DFT results

S8 W2 Zr1 (space group P-3m1)
functional: MS1
computed band gap E_g: 0.9 eV

F (space group I4/m), pressurized to 4 GPa
functional: HSE06+D3(BJ)
computed band gap E_g: 5.8 eV

Se2 Sr1 (space group Pnnm)
functional: hybrid DFT (HSE06)
computed band gap E_g: 2.5 eV

SnO2 (space group Fd-3m)
functional: DD-r2SCANH
computed band gap E_g: 5.0 eV
measured: SnO2 (P42/mnm): band gap = 3.7 eV (n-type)

Y2Al3 (space group Cmcm)
functional: rMS-RPBEl
computed band gap E_g: 0.0 eV

Ga1 In2 P3 (space group P-4m2)
functional: r2SCAN0
computed band gap E_g: 2.5 eV

Ga1 O3 Y1 (space group P4mm), fixed BiGaO₃ cell
functional: DD-RSH-CAM
computed band gap E_g: 5.8 eV

W (space group Fd-3m), under biaxial strain of +2.25% in the (001) plane
functional: hybrid DFT (HSE06)
computed band gap E_g: 0.0 eV
measured: unstrained W (Im-3m): band gap = 0 eV (a metal, no gap)

C₆H₄F₄I₂N₂ (space group P-1)
functional: DD-r2SCANH
computed band gap E_g: 6.4 eV

Au1 Ba2 Bi3 Pd4 (space group P-4m2)
functional: DFT (r2SCAN)
computed band gap E_g: 0.0 eV

ordered Mg₀.₅Hg₀.₅PbP₂ (space group I-4), fixed MgHgSn₂P₄ cell
functional: DFT (LDA)
computed band gap E_g: 0.0 eV

BeHgSnSe4 (space group I-4)
functional: r2SCAN+D3(BJ)
computed band gap E_g: 1.1 eV

C₁₀H₈N₂ (space group P2₁/c), pressurized to 3 GPa
functional: r2SCANh
computed band gap E_g: 3.8 eV

C3 Sn2 (space group R3m), pressurized to 2 GPa
functional: SCAN
computed band gap E_g: 0.0 eV

HfZrZn2Ga4 (space group I4/mmm)
functional: DFT (PBEsol)
computed band gap E_g: 0.0 eV

rutile VO2 (space group P42/mnm), -1.5% uniaxial strain along [110]
functional: revTPSS
computed band gap E_g: 0.0 eV
measured: unstrained VO2 (phase not stated): band gap = 0.67 eV (semiconducting state, below transition)

O6 Si2 Ti1 (space group C2), applied [001]–[010] shear of +5.4%
functional: DFT (r2SCAN)
computed band gap E_g: 4.7 eV

Ni1 Ta7 (space group I4/mmm), fixed V₇Ni cell
functional: hybrid DFT (HSE06)
computed band gap E_g: 0.0 eV

NbRu2Al (space group P4/mmm), P4/mmm order with 67% unlike pairs
functional: DFT (r2SCAN)
computed band gap E_g: 0.0 eV

C₁₄H₈Fe₂N₆O₄S₄ (space group P-1), pressurized to 8 GPa
functional: HSE06+D3
computed band gap E_g: 2.6 eV

S3 Zr1 (space group Cmcm), under uniaxial strain of +0.5% in the [001] direction
functional: HSE06+D3
computed band gap E_g: 1.9 eV
measured: unstrained S3 Zr1 (ZrSe3 type, P21/m): optical gap = 2.08 eV (single crystal, indirect exciton gap, E perpendicular to b, optical absorption)

Cl2 Pt1 S1 (space group P-1), under biaxial strain of +1.2% in the (100) plane
functional: GLLB-SC
computed band gap E_g: 3.0 eV

Xe (space group Im-3m)
functional: DFT (r2SCAN)
computed band gap E_g: 6.9 eV
measured: Xe (solid, Fm-3m): band gap = 9.33 eV

Cu1 Hf1 Zr2 (space group P4/mmm)
functional: hybrid DFT (HSE06)
computed band gap E_g: 0.0 eV

rhombohedral InSe
functional: CAM-B3LYP
computed band gap E_g: 3.3 eV
measured: band gap = 1.32 eV (rhombohedral, indirect)

Cl1 I1 Sn1 (space group Pnma)
functional: rev-vdW-DF2
computed band gap E_g: 2.3 eV

ordered Sn₁.₅Si₂.₅GeC₃ (space group P3m1), under biaxial strain of +1.6% in the (0001) plane
functional: DFT (PBEsol)
computed band gap E_g: 0.0 eV

Cd1 Fe2 Mn1 (space group P4/mmm)
functional: HISS
computed band gap E_g: 0.0 eV

Co1 Fe2 Pd3 (space group P2/m)
functional: DFT (r2SCAN)
computed band gap E_g: 0.0 eV

Li2 Na1 Rh3 S6 (space group R-3), under uniaxial strain of +1.6% in the [0001] direction, other dimensions fixed
functional: DSH
computed band gap E_g: 2.4 eV

Rb2 Sb2 Si1 (space group Ibam), under biaxial strain of -0.5% in the (010) plane
functional: hybrid DFT (HSE06)
computed band gap E_g: 1.2 eV

α-MoB2 (space group P6/mmm), +3% biaxial strain in the (11-20) plane, other dimensions held
functional: r2SCAN+D3(BJ)
computed band gap E_g: 0.0 eV
measured: unstrained MoB2 (hexagonal, P6/mmm): band gap = 0 eV (metallic, no gap)